Computed values

| Compound | Symmetry | System | observed | Theory | Volume [Å3/atom] |
|---|---|---|---|---|---|
| orthorhombic caesium lead bromide | Pnma | uniaxial [100] strain of +2.4% | unstrained CsPbBr3 (Pnma): volume = 39.66 Å³/atom (293 K, diffraction) | r²SCAN | 39 |